First-principles data

1. NbMn3Ni5 [R3]: DFT-r2SCAN net magnetization 0.00 μ_B/atom
2. CaCo3Cu5 [Imm2]: DFT-r2SCAN net magnetization 0.57 μ_B/atom
3. HgTa4O11 [Ima2]: r2SCANh net magnetization 0.00 μ_B/atom
4. CoGa2Se3 [P-3m1]: r2SCAN+rVV10 net magnetization 0.12 μ_B/atom
5. TlCrTe2 [Fd-3m]: r2SCAN+rVV10 net magnetization 0.78 μ_B/atom
6. CaCuO2 [C2]: r2SCAN+U net magnetization 0.00 μ_B/atom
7. TiVN2 [C2/c]: DFT-r2SCAN net magnetization 0.00 μ_B/atom
8. ScAlTiO5 [Cmc21]: DFT-r2SCAN net magnetization 0.00 μ_B/atom
9. Lu2MnFeO6 [P2_1/c]: DFT-r2SCAN net magnetization 0.40 μ_B/atom
10. Cs2NaEuF6 [Fm-3m]: r2SCAN+rVV10 (remark: the magnetic order is undecided) net magnetization 0.60 μ_B/atom
11. TiAsO3 [P21/c]: r2SCAN+U+rVV10 net magnetization 0.00 μ_B/atom
12. Ba3SbI3 [Pm-3m]: HSEsol net magnetization 0.00 μ_B/atom
13. Ta3Pt4C [P2_1/m]: DFT-r2SCAN net magnetization 0.00 μ_B/atom
14. BiGeTe3 [R-3]: r2SCAN+rVV10 net magnetization 0.00 μ_B/atom
15. Sc2Mo3Mn4Ga3C6 [P-62m]: DFT-r2SCAN net magnetization 0.00 μ_B/atom
16. Y2MnCo8Cu [P-6m2]: DFT-r2SCAN net magnetization 1.30 μ_B/atom
17. MnCo3B4 [Pm]: DFT-r2SCAN net magnetization 0.28 μ_B/atom [measured: Co0.75Mn0.25B (alloy, Pnma): saturation moment per atom 0.2646 μB (VSM)]
18. Cu2NiTeO5 [P-1]: r2SCAN+U net magnetization 0.00 μ_B/atom
19. V3Fe2C2 [I4/mmm]: DFT-r2SCAN net magnetization 0.43 μ_B/atom
20. In5B6 [C2/m]: DFT-r2SCAN net magnetization 0.00 μ_B/atom
21. Y2Co2Ru [C2/c]: DFT-r2SCAN net magnetization 0.00 μ_B/atom
22. Sc5Ge2 [Ibam]: DFT-r2SCAN (remark: the magnetic order is undecided) net magnetization 0.00 μ_B/atom
23. Ca2AlVO6 [P2_1/c]: DFT-r2SCAN net magnetization 0.00 μ_B/atom
24. NiSc2Se5 [P2_1/m]: r2SCAN+rVV10 net magnetization 0.00 μ_B/atom
25. TaSe [Pnma]: r2SCAN+rVV10 net magnetization 0.00 μ_B/atom
26. SrLa2ZnO5 [I4/mcm]: DFT-r2SCAN net magnetization 0.00 μ_B/atom
27. Ca3ZrO5 [C2/m]: DFT-r2SCAN net magnetization 0.00 μ_B/atom
28. Fe2SBr2 [Cm]: r2SCAN+rVV10 net magnetization 0.00 μ_B/atom
29. CHF3 [R3m]: optB86b-vdW net magnetization 0.00 μ_B/atom
30. SrSb2Te4 [R-3m]: DFT-r2SCAN net magnetization 0.00 μ_B/atom
31. YThCo2Sn2 [P4/nmm]: DFT-r2SCAN net magnetization 0.00 μ_B/atom
32. Sc2Si5Sb3 [P2_1/m]: r2SCAN+rVV10 net magnetization 0.00 μ_B/atom